Simulation summary

1T-TiSe2 (P-3m1) by PBE+D3(BJ) -> bulk modulus 44 GPa
Sn5ZnO6 (Pmm2), +2% uniaxial strain along [010], other dimensions held by r²SCAN+D3(BJ) -> mean distance to the nearest neighbour 2.146 Å, shortest distance from Zn to its first shell of neighbours 1.977 Å, longest distance from Zn to its first shell of neighbours 2.036 Å
rock-salt PbSe, at a pressure of 2 GPa by GFN1-xTB (tight binding) -> volume 25 Å³ per atom; vs measured: PbSe (Fm-3m) at ambient pressure: volume 28.45 Å³/atom (120 K, diffraction)
rhombohedral ordered PbTe$_{0.75}$Se$_{0.25}$ (R3m) by DFT (PBEsol) -> calculated band gap 0.3 eV
rhombohedral Sb (R$\bar{3}$m) by SevenNet-0 (machine-learned potential) (remark: without LO-TO splitting) -> highest zone-center phonon 136 cm⁻¹; vs measured: highest zone-centre phonon 149.8 cm⁻¹ (A7 (Sb-I), 300 K, Raman spectroscopy)
trigonal SrCd$_{2}$Sb$_{2}$ (P$\bar{3}$m1) by DFT (PBE) -> lowest optical phonon at the zone centre (negative if imaginary) 42.17 cm⁻¹
InAlN2 (P3m1), -1% biaxial strain in the (0001) plane by revPBE -> energy relative to the unstrained cell 2.429 meV/atom, mean in-plane stress, positive in tension -2.886 GPa
cubic InN (F$\bar{4}$3m), (001) in-plane biaxial strain of -2.4% by DFT (PBEsol) -> density 7.054 g/cm³, mean distance to the nearest neighbour 2.145 Å, shortest distance from N to its first shell of neighbours 2.145 Å, longest distance from N to its first shell of neighbours 2.145 Å, strain normal to the (001) plane 3.132 %; vs measured: unstrained InN (cubic, F-43m): density 6.97 g/cm³ (X-ray)
ZrNb3Si4 (Pm) by revTPSS -> calculated band gap 0.0 eV
rock-salt BaTe (Fm-3m) by r2SCAN meta-GGA -> density 4.945 g/cm³, mean distance to the nearest neighbour 3.543 Å, lattice constant a 7.087 Å, mean distance from the Te site to its 6 nearest neighbours 3.543 Å; vs measured: density 5.13 g/cm³ (298 K), a = 6.99 Å (rock-salt, 298 K)
rhombohedral LiBiO$_{3}$ (R$\bar{3}$c) by DFT-LDA -> calculated band gap 0.7 eV; vs measured: LiBiO3 (Pccn): optical gap 1.7 eV (diffuse reflectance)
hexagonal InBP$_{2}$ (P$\bar{6}$m2) by LDA (VWN) (remark: doubtful) -> density of states within about 0.2 eV of the Fermi level 0.197 states/eV per atom
Cs2AuTlI6 (P4/mmm), at 8 GPa by DFT (PBE) -> volume 35 Å³ per atom
tetragonal ordered Al$_{0.5}$Ga$_{0.5}$As (P$\bar{4}$m2), in the unit cell of AlGaP$_{2}$ by DFT (PBEsol) (remark: doubtful) -> electron effective mass 0.34 electron masses
Ba2CuTeO6 (I4/mmm) by DFT-LDA -> calculated band gap 0.0 eV
rhombohedral ordered In$_{0.25}$Al$_{0.75}$As (R3m), (0001) in-plane biaxial strain of +0.8% by SevenNet-l3i5 (machine-learned potential) -> volume 25 Å³ per atom
MnTe (P63/mmc), +4.5% shear strain between [11-20] and [0001] by DFT (PBEsol) -> mean distance to the nearest neighbour 2.733 Å, shortest distance from Mn to its first shell of neighbours 2.733 Å, longest distance from Mn to its first shell of neighbours 3.121 Å
trigonal PdNiGe (P3m1) by DFT (PBE) -> lattice constant a 4.083 Å, lattice constant c 5.901 Å, density 9.267 g/cm³, mean distance to the nearest neighbour 2.436 Å; vs measured: PdNiGe (PbFCl type, P4/nmm): density 9.74 g/cm³ (X-ray density, X-ray diffraction)
orthorhombic Ru$_{5}$Pt (Pmmn), (001) in-plane biaxial strain of +1.5% by WC -> density of states within about 0.4 eV of the Fermi level 0.993 states/eV per atom
CrFeBr$_{6}$, ultrathin sheet by r2SCAN meta-GGA -> ionization energy 7.1 eV
Ti2PtNiSi2 (Pmn21), +0.75% biaxial strain in the (010) plane by BLYP -> density of states within about 0.4 eV of the Fermi level 0.580 states/eV per atom, energy relative to the unstrained cell 1.535 meV/atom, mean in-plane stress, positive in tension 2.147 GPa
tetragonal WGeSi (I4mm), (001) in-plane biaxial strain of -1.5% by SCAN -> density of states within about 0.2 eV of the Fermi level 0.119 states/eV per atom
tetragonal Fe$_{3}$PtNi$_{4}$ (P4/mmm), under uniaxial strain of +0.5% in the [001] direction by DFT (PBEsol) -> lattice constant a 5.050 Å, lattice constant c 3.585 Å, density 10.85 g/cm³, mean distance to the nearest neighbour 2.501 Å, shortest distance from Pt to its first shell of neighbours 2.525 Å, longest distance from Pt to its first shell of neighbours 2.552 Å
cubic Mg$_{2}$AgZn (Fm$\bar{3}$m), at a pressure of 8 GPa by DFT (PBEsol) -> lowest optical phonon at the zone centre (negative if imaginary) 114.3 cm⁻¹